Simulation summary

With rSCAN, we obtain for NbRu2Ir (space group Fm-3m) an enthalpy of formation of 0.14 eV/atom.

Calculations on MgAl2As2 (space group R-3m) with PET-MAD-S 1.6 (machine-learned potential) yield an enthalpy of formation of -0.46 eV/atom.

With RPBE, we obtain for ZrMoN2 (space group P4/mmm) a D(E) averaged from about 0.2 eV below to about 0.2 eV above E_F of 0.636 states/eV per atom and a Fermi velocity averaged over the Fermi surface of 4.977 10⁵ m/s.

With PBE, we obtain for zinc blende GaP (space group F-43m) an atomic volume of 20.8 Å³/atom. Experimentally, GaP (F-43m) has a volume of 20.24 Å³/atom (diffraction).

Calculations on Na3Li3CdBr8 (space group C2/m) with PBEsol yield a cell length a of 11.39 Å, a unit-cell parameter b of 11.40 Å, a lattice constant c of 7.974 Å, a mass density of 3.778 g/cm3, an average nearest-neighbor distance of 2.796 Å and a conventional unit-cell parameter β of 134.4 degrees.

With PBEsol, we obtain for ordered MgSe0.25Te0.75 (space group Pm) an average of the 4 shortest interatomic distances from the Mg site of 2.736 Å.

Calculations on Mg2Mn3O8 (space group Pmn21) with r2SCAN yield a magnetic moment of 0.69 μ_B/atom.

With SevenNet-l3i5 (machine-learned potential), we obtain for Pt2AuSn (space group Fm-3m) a min. optical phonon freq. at Γ (imag. as negative) of 91.36 cm-1.

Calculations on Co3CdN (space group Pm-3m) (spins ferromagnetic) with PBEsol yield a magnetic moment of 0.61 μ_B/atom.

Calculations on Ba2ZrTiO6 (space group Fm-3m) (+3% biaxial strain parallel to (001)) with PBEsol yield an atomic volume of 14.2 Å³/atom.

Calculations on KMgSb (space group P4/nmm) with r2SCAN yield an atomic volume of 32.0 Å³/atom. Experiment gives KMgSb (P4/nmm) a volume of 31.65 Å³/atom (diffraction).

With PBEsol, we obtain for ScInN2 (space group R-3m) a mass density of 6.561 g/cm3 and an average nearest-neighbor distance of 2.264 Å.

With rVV10, we obtain for ZnO (space group P4/mmm) (-2.4% biaxial strain in the (001) plane) a strain component in the direction normal to (001) of -0.340 %.

With PBE, we obtain for RhNiCu (space group I4mm) ((001) plane strained biaxially by +2%, remaining dimensions unchanged) an average nearest-neighbor distance of 2.572 Å, a d_min(Rh–first shell) of 2.577 Å and a longest Rh–neighbour distance in the first coordination sphere of 2.702 Å.

Calculations on NbTa2 (space group P-3m1) with r2SCAN yield a D(E) averaged from about 0.2 eV below to about 0.2 eV above E_F of 1.177 states/eV per atom and a Fermi velocity averaged over the Fermi surface of 5.131 10⁵ m/s.

With vdW-DF-C09, we obtain for Ruddlesden-Popper Ba2SnO4 (space group I4/mmm) ((001) plane strained biaxially by -3.6%, remaining dimensions unchanged) an energy difference ΔE with respect to the unstrained lattice of 38.02 meV per atom and an average in-plane stress (tensile positive) of -11.30 GPa.